First-principles data

- PtMn₃N antiperovskite: MACE-MPA-0 (machine-learned potential) (remark: not the ground state; without LO-TO splitting) highest optical phonon frequency at Γ 575 1/cm
- tetragonal NaAg₂AsSe₄ (I-4, no. 82), on the lattice of Ag2CuAsSe4: DFT (PBEsol) (remark: without LO-TO splitting) highest optical phonon frequency at Γ 287 1/cm
- rhombohedral Mg₂SrAs₂O₈ (R-3, no. 148): MACE-MPA-0 (machine-learned potential) B_0 60 GPa
- Cs5CuSbAs (R3m): hybrid DFT (HSE06) cell volume per atom 43 Å3/atom
- Y4AuZn2Al (R-3m): PET-OMat-S (machine-learned potential) shear modulus (VRH average) 30.21 GPa, Young's modulus (Voigt–Reuss–Hill average) 78.30 GPa, C11 112.8 GPa, C12 44.63 GPa, C13 34.98 GPa, C33 121.4 GPa
- rhombohedral Zn₂CdBeTe₄ (R3m, no. 160): DFT (PBEsol) (remark: doubtful) orientationally averaged electronic relative permittivity ε_r,∞ 8.664, orientationally averaged refractive index in the long-wavelength limit 2.943
- orthorhombic Ge₂Sn₂SSe₃ (Pmm2, no. 25): DFT (r2SCAN) formation energy -0.3 eV atom⁻¹
- PtS (P42/m), -1.5% uniaxial strain along [110]: GFN1-xTB (tight binding) cell volume per atom 18 Å3/atom [experimental value: unstrained PtS (P42/mmc): volume = 18.36 Å³/atom (diffraction)]
- rhombohedral Pb₃MgS₂Se₂ (R-3m, no. 166): PET-OMAD-S (machine-learned potential) lowest optical phonon frequency at Γ (imaginary shown as negative) 46.32 1/cm
- orthorhombic CoB (Cmcm, no. 63): PET-OMat-S (machine-learned potential) (remark: without LO-TO splitting) highest optical phonon frequency at Γ 679 1/cm
- cubic ZnCoRuHf (F-43m, no. 216), on the lattice of HfRuCoAl: PBEsol+SOC electronic density of states near the Fermi level (within about 0.2 eV) 1.014 states/eV per atom, largest on-site spin moment 0.001 μB
- tetragonal MoW₂B₂ (P4/mbm, no. 127): hybrid DFT (HSE06) electronic density of states near the Fermi level (within about 0.2 eV) 0.344 states/eV per atom
- tetragonal MnFr₂I₂Cl₄ (I4/mmm, no. 139), +1% biaxial strain in the (001) plane: HSEsol largest on-site spin moment 3.662 μB, energy difference ΔE with respect to the unstrained lattice -36.95 meV atom⁻¹, average in-plane normal stress (+ tensile, − compressive) 0.321 GPa
- cubic Sc₄CaSrO₈ (F-43m, no. 216): BLYP orientationally averaged electronic relative permittivity ε_r,∞ 4.041, orientationally averaged refractive index in the long-wavelength limit 2.010, n_e − n_o 0.000
- orthorhombic MnNiLaGe₂ (F222, no. 22): hybrid DFT (HSE06) magnetic moment 0.9 μ_B/atom
- hexagonal PdTi₂N (P6₃/mmc, no. 194): PET-MAD-S 1.6 (machine-learned potential) (remark: without LO-TO splitting) highest optical phonon frequency at Γ 611 1/cm